Measurements on Y2WO6 (P212121) find a volume of 13.01 Å³/atom (diffraction). According to PET-OMAD-S (machine-learned potential), Y₂WO₆ (Ccce) has an average volume per atom of 13 Å³/atom.